C1 Ta1 (P6₃mc)
functional: PBE
electronic DOS in a window of about ±0.4 eV centered on the Fermi energy: 0.368 states/eV per atom

SbVC2 (P63mc)
functional: PET-OMAD-S (machine-learned potential)
remark: doubtful: it includes the strain energy of another functional's geometry
formation energy from the elements: 0.8 eV per atom

IrMn (P4/mmm), +1.5% uniaxial strain along [110]
functional: LDA
length of lattice vector a: 2.619 Å
c lattice constant: 3.572 Å
calculated density: 16.75 g/cm³
nearest-neighbor distance averaged over all atoms: 2.560 Å
distance from manganese to the closest atom in its first coordination shell: 2.560 Å
d_max from Mn to its first coordination shell: 2.619 Å
experiment: unstrained IrMn (P4/mmm): a = 2.726, c = 3.643 Å (diffraction)

Al1 Fe1 La2 O6 (P4/mmm), under 5 GPa pressure
functional: PET-OMat-S (machine-learned potential)
mean atomic volume: 11 Å³ per atom